pyrochlore yttrium dititanate in Fd3̄m, cubic / r²SCANh / modulus of elasticity in shear (isotropic): 115 GPa / tensile modulus (isotropic): 291 GPa / Poisson's ratio (polycrystalline average): 0.269 / elastic tensor component C11: 374 GPa / elastic tensor component C12: 128 GPa / elastic tensor component C13: 128 GPa [experiment: C11 329.5 GPa (single crystal, resonant ultrasound spectroscopy)]
trirutile cobalt(II) antimonate / r²SCAN+U / lattice constant a: 4.671 Å / cell length c: 9.327 Å [experiment: a = 4.64, c = 9.25 Å (trirutile)]
K2AgVS4 in Fddd, on the r2SCAN+rVV10 structure / DD-RSH-CAM with spin-orbit coupling / computed E_gap: 3.28 eV
rock-salt rubidium iodide in Fm3̄m, cubic / GGA-PBEsol / highest vibrational frequency at Γ including longitudinal-transverse optical splitting: 100 1/cm / Γ-point LO phonon wavenumber: 100 1/cm [experiment: zone-centre LO phonon 105 cm⁻¹ (NaCl structure, 80 K, inelastic neutron scattering)]
YCd4O(BO3)3 in Cm / revPBE+D3 / formation enthalpy: -1.98 eV/atom
MnP-type platinum monogermanide / rev-vdW-DF2 / lattice constant a: 5.804 Å / cell length b: 3.734 Å / cell length c: 6.139 Å [experiment: a = 5.732, b = 3.701, c = 6.088 Å (diffraction, on the paper's own axes)]
Cs2CuCl4 in Pnma / optB86b-vdW / longitudinal sound velocity: 2.55 km/s / transverse sound velocity: 1.25 km/s / Debye temperature θD: 129 K
titanium tin carbide MAX phase in P6₃/mmc, hexagonal / r²SCAN / formation enthalpy: -0.80 eV/atom
L21 InZrPd₂ / LDA / V/N: 17.0 Å³ per atom
iridarsenite (IrAs2) in P21/c / r²SCANh / formation enthalpy: -0.62 eV/atom
CsCl-type CdTm / revTPSS / lattice constant a: 3.642 Å [experiment: a = 3.645 Å (diffraction)]
AsI₃ (arsenic(III) iodide) in R3̄, rhombohedral / MACE-MPA-0 (a learned potential that was trained on PBE), at its own relaxed structure and not DFT's / formation enthalpy: -0.20 eV/atom [experiment: formation enthalpy -58 kJ/mol (298 K)]
half-Heusler SnCoTi / vdW-DF2 / total magnetic moment per atom: 0.28 μB per atom [experiment: saturation moment per atom 0.119 μB (C1_b half-Heusler)]
orthorhombic germanium(II) sulfide / LDA / high-frequency dielectric constant ε∞: 17.5 [experiment: electronic permittivity 14.8 (along c)]
Co2VGa in Fm-3m / revPBE+D3 / total magnetic moment per atom: 0.50 μB per atom [experiment: saturation moment per atom 0.48 μB]
rock-salt CaSe in Fm-3m / PBE0 / formation enthalpy: -2.23 eV/atom [experiment: formation enthalpy -368.4 kJ/mol]
KCl (muriate of potash) / LDA / elastic tensor component C33: 59.4 GPa / elastic tensor component C44: 6.4 GPa / elastic tensor component C66: 6.4 GPa [experiment: C44 6.33 GPa (NaCl structure, single crystal, 298 K, adiabatic, ultrasonic)]
C16 NiZr₂ / PBE+D3 / site-resolved spin magnetic moment of Ni: 0.00 μB
AlOCl in Pmmn / r²SCAN / computed min. direct gap: 6.87 eV
alpha-germanium monoselenide in Pnma, orthorhombic / PBE0 / static dielectric constant: 17.5
RhSi (rhodium monosilicide) in P2₁/c, monoclinic / r²SCAN0 / formation enthalpy: -1.12 eV/atom [experiment: RhSi (P213): formation enthalpy -122.17 kJ/mol]
Cu₂Y in Imma, orthorhombic / RPBE / formation enthalpy: -0.28 eV/atom
rock-salt potassium fluoride / revPBE / lattice constant a: 5.554 Å [experiment: a = 5.347 Å (298 K)]
LuNiSi3 in Cmmm / optB88-vdW / V/N: 16.0 Å³ per atom